Calculated properties

ErNiSn4 [Cmmm]; r2SCAN meta-GGA; volume per atom: 23 A^3/atom
CaBa2P2 [P21/c]; HSE06 hybrid DFT; maximum directional lattice thermal conductivity κ_lat at T = 300 K (BTE with HSE06 force constants): 0.93 W/(m·K)
Ti2AlO5 [C2/m], (20-3)-oriented surface; r2SCAN meta-GGA; surface formation energy: 0.9 J/m^2
V2AlN [P63/mmc], (10-12) surface; DFT (PBEsol); work function φ: 3.9 eV
Cu2GeSeS2 [Cc]; r2SCAN+rVV10; magnetic moment: 0.0 Bohr magnetons per atom
DyBrF2 [R-3m]; HSE06+D3; volumetric mass density: 6.88 g/cc; formation energy ΔEcp relative to the most competing phases: 8 meV atom⁻¹
orthorhombic HfCaO3 [Pnma]; HSE06 hybrid DFT; volume per atom: 13 A^3/atom
SrBi2Te4 [R-3m]; r2SCAN+rVV10; volume per atom: 36 A^3/atom
YRhGa3Ge [Cmcm], spin-orbit: if heavy; r2SCAN meta-GGA; electrical resistivity due to phonon scattering at 300 K in the direction of highest conductivity (r²SCAN plus any spin-orbit coupling correction): 19.07 μΩ cm; resistivity anisotropy ρ_max/ρ_min (r2SCAN, with any spin-orbit correction): 1.96; phonon-limited resistivity at 77 K from the Ziman formula (r2SCAN, including any spin-orbit correction): 5.25 μΩ cm; temperature coefficient of the phonon-limited resistivity at 300 K: 0.350 % per K; Drude relaxation time at 300 K (r2SCAN, with any spin-orbit correction): 9.1 fs; Drude plasma energy at the r2SCAN level, with any correction for the spin-orbit interaction: 4.41 eV
L12 Pt3Ni; r2SCAN meta-GGA; largest site-resolved magnetic moment: 1.09 μB; Js: 0.00 T; magnitude of the spin polarization at the Fermi level: 0.00 %; energy change from FM to the most stable non-FM ordering: -23 meV per magnetic atom
double perovskite ReBa2LiO6; r2SCAN+rVV10; volume per atom: 13 A^3/atom
AlGaCu2O4 [P-3m1]; HSE06 hybrid DFT; volume per atom: 10 A^3/atom
Lu5GeS5 [C2/m]; the Boltzmann equation for a metal (on r2SCAN's electron-phonon coupling, with PBEsol's spin-orbit correction); electronic mean free path ℓ at T = 300 K from r²SCAN, with any spin–orbit coupling correction included: 13.4 nm; resistivity due to phonon scattering at 300 K, calculated with the r2SCAN functional and any correction for spin-orbit interaction: 26.52 μΩ cm; electrical resistivity of a square nanowire 8 nm wide at 300 K (r2SCAN, with any SOC correction): 44.2 μΩ cm; Drude relaxation time at 300 K (r2SCAN, with any spin-orbit correction): 18.6 fs; resistivity anisotropy ρ_max/ρ_min (r2SCAN, with any spin-orbit correction): 1.37; electrical resistivity due to phonon scattering at 300 K in the direction of highest conductivity (r²SCAN plus any spin-orbit coupling correction): 22.65 μΩ cm
BaGeTeO6 [P312]; r2SCAN meta-GGA (remark: without LO-TO splitting); top zone-centre optical mode: 712 cm⁻¹
wurtzite GaP; r2SCAN+rVV10; κL along a at 300 K (BTE, r2SCAN): 115.27 W/(m·K); phonon thermal conductivity along b at 300 K from r²SCAN Boltzmann transport calculations: 115.27 W/(m·K); κL,c(300 K) from DFT (r2SCAN) + phonon BTE: 107.61 W/(m·K); phonon mean free path at 50% cumulative lattice thermal conductivity at 300 K (BTE, r2SCAN): 1068.8 nm; isotopically pure average lattice thermal conductivity at 300 K (r2SCAN, BTE): 124.64 W/(m·K); proportion of heat-carrying phonon scattering due to four-phonon interactions in an r2SCAN BTE calculation at 300 K: 20.4 % [observed: GaP (F-43m): thermal conductivity = 0.77 W/(cm K) (300 K, n-type); GaP (cubic, F-43m): thermal conductivity = 75.2 W/(m K) (298 K)]
TbPO4 [I41/amd]; r2SCAN meta-GGA; volume per atom: 12 A^3/atom [observed: volume = 12.19 Å³/atom (diffraction)]
CdMgSi2As4 [I-4]; r2SCAN meta-GGA; volume per atom: 24 A^3/atom
beta-BeLi2SiO4; r2SCAN meta-GGA; G: 79 GPa; Young's modulus: 193 GPa
Bi2Ca5Sb2 [Cmce]; r2SCAN+rVV10; G: 19 GPa; Young's modulus: 50 GPa
HfTeSe4 [P2/m], temperature: 300, mass of: Te, mass: 178.5; Boltzmann equation in r2SCAN+rVV10, with Te's mass set to 178.5; r2SCAN Boltzmann-transport lattice thermal conductivity κ_lat at 300 K, averaged over x, y and z, with the mass of one element artificially changed: 4.42 W/(m·K); maximum directional κL at 300 K from the r2SCAN phonon Boltzmann transport equation with one element's mass modified: 5.98 W/(m·K); minimum over directions of the lattice thermal conductivity κl at 300 K from r2SCAN Boltzmann transport with mass substitution on one element: 1.32 W/(m·K); lattice thermal conductivity anisotropy κ_max/κ_min at 300 K with one element's mass changed (BTE, r2SCAN): 4.52; isotopically pure average lattice thermal conductivity at 300 K (r2SCAN, BTE, one element's mass changed): 4.45 W/(m·K); mean phonon Γ/ω at 300 K (r2SCAN BTE, atomic mass of one species altered): 3.94 %
NiNb3 [Pm-3n], (310)-oriented surface, spin polarization neglected; r2SCAN meta-GGA; work function φ: 3.9 eV
Sr2Li2Ge5O13 [P-1], temperature: 300; Boltzmann equation in PET-MAD, on a structure that the potential relaxed and DFT didn't; orientationally averaged κph at T = 300 K from the BTE with MLIP force constants: 1.33 W/(m·K); maximum directional lattice thermal conductivity κ_lat at T = 300 K (BTE with MLIP force constants): 1.53 W/(m·K); κL along the lowest-κ direction at 300 K (MLIP, BTE): 1.03 W/(m·K); lattice thermal conductivity anisotropy ratio κ_max/κ_min at 300 K (BTE, machine-learned potential): 1.48; direction-averaged LTC in the isotopically pure limit at 300 K (MLP-based phonon BTE): 1.33 W/(m·K); mean relative phonon linewidth at 300 K (BTE, machine-learning potential): 4.90 %
BiSn3Te4 [R-3m], (01-18) surface; r2SCAN+rVV10; work function φ: 4.1 eV
HfSi2O6 [C2/c]; r2SCAN meta-GGA; ε(0): 7